Computed values

According to HSEsol, alpha-tellurium dioxide has a formation energy of -1.01 eV per atom. Experimentally, it has a formation enthalpy of -322.7 kJ/mol (298.15 K). According to r²SCANh, Zn8Al15BO32 in R-3m has a formation energy of -2.83 eV per atom. At the r²SCAN+rVV10 level, KPtIn3 in I4mm shows a formation energy of -0.35 eV per atom. According to DFT (r2SCAN), Mg3Nb6O11 in P-3m1, no. 164 has a formation energy of -2.68 eV per atom. At the DFT (r2SCAN) level, RuSn in P213, no. 198 shows a formation energy of -0.04 eV per atom. According to DFT (r2SCAN), Ca2Zr7O16 in R-3 has a formation energy of -3.69 eV per atom. According to r²SCAN+rVV10, Er2HgS4 in Fd-3m, no. 227 has a formation energy of -1.79 eV per atom. At the DFT (r2SCAN) level, SrIn2Bi2 in P63/mmc, no. 194 shows a formation energy of -0.50 eV per atom. According to DFT (LDA), Y5Zr3N8 in R-3m, no. 166 has a formation energy of -2.12 eV per atom. According to r²SCAN+rVV10, Sc3AlO6 in Ia-3, no. 206 has a formation energy of -3.72 eV per atom. At the r²SCAN+rVV10 level, GeTeS in P21/c shows a formation energy of -0.18 eV per atom. At the DFT (r2SCAN) level, Mn2Ni in I4/mmm (no spin) shows a formation energy of 0.47 eV per atom.